DFT results

braunite (Mn₇SiO₁₂); r2SCAN+U; cell volume per atom: 11 Å³/atom [experiment: volume 10.38 Å³/atom (diffraction)]
ordered CuTe₀.₂S₀.₈ (space group P3̄m1); r2SCAN+rVV10; cell volume per atom: 18 Å³/atom